First-principles data

crystal	space group	functional	remark	result	expt.
monoclinic Ba1 Cr3 O6	#12	PBE+U	the magnetic order is undecided	largest atomic moment 2.31 μB; magnetisation 0.66 T; size of the spin polarisation at Fermi level 100 %; lead of parallel spins over the best other order 1 meV per magnetic atom	-
orthorhombic Mn1 Si2 Tb1	#63	PBE	4f moments left out	largest atomic moment 1.87 μB; magnetisation 0.33 T; size of the spin polarisation at Fermi level 14 %; lead of parallel spins over the best other order 2 meV per magnetic atom	-
tetragonal Co2 Ge2 Mn1	#139	PBE	-	largest atomic moment 3.94 μB; magnetisation 0.64 T; size of the spin polarisation at Fermi level 11 %; lead of parallel spins over the best other order 30 meV per magnetic atom	-
rhombohedral Cl3 Li1 Mn1	#161	r²SCAN+U	-	largest atomic moment 4.48 μB; magnetisation 0.00 T; lead of parallel spins over the best other order -25.2 meV per magnetic atom	-
tetragonal Co1 Cu2 Mn1 S4	#121	r²SCAN	-	largest atomic moment 3.61 μB; magnetisation 0.00 T; size of the spin polarisation at Fermi level 92 %; lead of parallel spins over the best other order -39 meV per magnetic atom	-
orthorhombic Cr1 Li1 Mo1 O4	#20	r²SCAN+U	-	largest atomic moment 2.40 μB; magnetisation 0.00 T; lead of parallel spins over the best other order -36 meV per magnetic atom	-
Na4Mn3CdAs4	P-42m	r²SCAN	the magnetic order is undecided	largest atomic moment 4.14 μB; magnetisation 0.00 T; lead of parallel spins over the best other order -335 meV per magnetic atom	-
Co7Ni	P-6m2	r²SCAN	-	largest atomic moment 1.93 μB; magnetisation 1.80 T; size of the spin polarisation at Fermi level 66 %; lead of parallel spins over the best other order 141 meV per magnetic atom	-
rutile-type chromium dioxide	-	HSE06	-	largest atomic moment 1.81 μB; magnetisation 0.84 T; lead of parallel spins over the best other order 66 meV per magnetic atom	saturation magnetisation 0.647 T (298 K)
monoclinic chromium(II) bromide	#14	r²SCAN+rVV10	-	largest atomic moment 3.54 μB; magnetisation 0.00 T; lead of parallel spins over the best other order -2.8 meV per magnetic atom	-
MnBe4Si	F-43m	r²SCAN	-	largest atomic moment 1.67 μB; magnetisation 0.00 T; size of the spin polarisation at Fermi level 0.0 %; lead of parallel spins over the best other order -77 meV per magnetic atom	-
orthorhombic Eu1 Na1 Os4 P4	#65	r²SCAN	-	largest atomic moment 6.71 μB; magnetisation 0.47 T; size of the spin polarisation at Fermi level 18 %; lead of parallel spins over the best other order 1 meV per magnetic atom	-
hexagonal Co1 P2 Pa2	#194	r²SCAN	the magnetic order is undecided	largest atomic moment 0.14 μB; magnetisation 0.05 T; size of the spin polarisation at Fermi level 16 %; lead of parallel spins over the best other order 1 meV per magnetic atom	-
tetragonal vanadyl molybdate	#85	r²SCAN+U	-	largest atomic moment 0.69 μB; magnetisation 0.00 T; lead of parallel spins over the best other order -7 meV per magnetic atom	ordered moment 0.41 μB (for V, 2 K, neutron powder diffraction)
orthorhombic Co1 Mo1 O6 Te1	#18	r²SCAN+rVV10	-	largest atomic moment 2.55 μB; magnetisation 0.00 T	ordered moment 3.13 μB (for Co, 10 K, powder neutron diffraction)
triclinic iron tetrapolyvanadate	#2	r²SCAN+U	-	largest atomic moment 3.86 μB; magnetisation 0.00 T; lead of parallel spins over the best other order -8.9 meV per magnetic atom	-
rhombohedral Br9 Cs3 W2	#160	r²SCAN+rVV10	-	largest atomic moment 1.88 μB; magnetisation 0.15 T	-
LaO(O2)	Cmcm	r²SCAN	-	largest atomic moment 0.34 μB; magnetisation 0.22 T; lead of parallel spins over the best other order 0.0 meV per magnetic atom	-
tetragonal Ba2 O6 Re1 Tc1	#123	r²SCAN	-	largest atomic moment 1.44 μB; magnetisation 0.00 T	-
CrZrOF5	Cmcm	PBE	-	largest atomic moment 1.86 μB; magnetisation 0.00 T; lead of parallel spins over the best other order -173 meV per magnetic atom	-
rhombohedral Li4 Ni3 O8 Sc1	#166	r²SCAN	-	largest atomic moment 0.84 μB; magnetisation 0.25 T; lead of parallel spins over the best other order 8 meV per magnetic atom	-
monoclinic Cu1 Fe2 Na1 O4	#5	r²SCAN	-	largest atomic moment 3.46 μB; magnetisation 0.00 T; lead of parallel spins over the best other order -408 meV per magnetic atom	-
tetragonal Co2 Mn1 Sc1	#123	r²SCAN	-	largest atomic moment 3.10 μB; magnetisation 0.98 T; size of the spin polarisation at Fermi level 13 %; lead of parallel spins over the best other order 6 meV per magnetic atom	-
orthorhombic B2 Ce1 Ru2	#70	r²SCAN	the magnetic order is undecided	largest atomic moment 0.56 μB; size of the spin polarisation at Fermi level 68 %	-